First-principles data

Task: estimate the r²SCAN result for rock salt cadmium monoxide (+1.5% axial strain in the [001] direction).
Answer: volume 13 Å3/atom
When unstrained CdO (Fm-3m) is measured, the volume is 12.95 Å³/atom (diffraction).